Computed values

[r2SCAN+rVV10] BaFe2Se3 (#6): bulk modulus B = 38 GPa [experiment: BaFe2Se3 (Pnma): bulk modulus 33 GPa (powder, synchrotron X-ray diffraction in a diamond anvil cell with helium)]
[r2SCAN meta-GGA] Mn2Fe7Si3 (P-3m1): formation enthalpy = -0.17 eV per atom
[r2SCAN+rVV10] CdCl2·H2O (#12): magnetization M = 0.00 μ_B/atom
[r2SCAN meta-GGA] Zr3Ta2C2N2 (P-3m1), (10-13) surface: surface formation energy = 1.89 J/m2
[r2SCAN meta-GGA] α-PbO2-type SnO2 (#60): calculated smallest direct gap = 2.09 eV [experiment: SnO2 (Pbcn): band gap 3.74 eV (film, optical transmission)]
[r2SCAN meta-GGA] La10Os7Ir3Si10 (#4): magnetization M = 0.00 μ_B/atom
[r2SCAN meta-GGA] (11-23) Ba2Mg2Pd3Ag12 surface (#166): surface formation energy = 0.89 J/m2
[r2SCAN meta-GGA] (0001) ZnZrO3 surface (#148), slab: large: fluorine adsorption energy E_ads using this trial's XC functional = 2.11 eV
[HSE06 hybrid DFT] Ca8Gd15AuO32 (#12): calculated electronic band gap = 3.79 eV
[r2SCAN+U+rVV10] (001) Cu14MgO16 surface (#2): ionization energy = 6.75 eV
[r2SCAN+rVV10] (001) Ba2Ga surface (#62): vacuum work function = 2.24 eV
[r2SCAN meta-GGA] Sc2Hf3O3 (#194): formation enthalpy = -2.22 eV per atom
[r2SCAN meta-GGA] RbPt2Ge2 (#69): formation enthalpy = -0.49 eV per atom
[r2SCAN+U] Ca2Co3O8 (#166): calculated density = 4.40 g cm⁻³, decomposition energy ΔE_d (compound minus competing phases) = 61 meV per atom
[r2SCAN meta-GGA] (210) LaNiSi surface (#198), NM calculation: surface formation energy = 1.30 J/m2
[r2SCAN meta-GGA] La2Ce4O11 (#14): bulk modulus B = 154 GPa
[an estimate of Ce³⁺'s light (r2SCAN+U ΔSCF and a learned potential's force constants)] Ba2(BO3)I (P-3m1): Ce(III) luminescence Stokes shift (est.) = 0.49 eV, predicted full width at half maximum of each of the two Ce³⁺ emission sub-bands at room temperature = 270 meV
[r2SCAN meta-GGA] HfZr3O6 (#35): calculated density = 8.13 g cm⁻³, cohesive energy of the solid = 7.42 eV per atom, Fermi-level density of states = 0.132 per eV per atom
[r2SCAN meta-GGA] (001) Li5V12O30 surface (#12), slab: large: ΔE_CO* (r2SCAN) = -0.11 eV
[r2SCAN meta-GGA] TiCuGe (#129): volume per atom = 14.4 Å³ per atom
[r2SCAN meta-GGA] LaY(BO3)2 (#26): formation enthalpy = -3.35 eV per atom
[r2SCAN meta-GGA] Zr2Fe3Ni (#51): calculated density = 7.69 g cm⁻³, decomposition energy ΔE_d (compound minus competing phases) = 47 meV per atom, cohesive energy of the solid = 5.22 eV per atom, Fermi-level density of states = 0.83 per eV per atom
[DFT (PBEsol)] Hf2V2C3As (#194): volume per atom = 11.9 Å³ per atom
[HSE06 hybrid DFT] CsSr2LaMg8Al8N16 (#87): calculated electronic band gap = 2.82 eV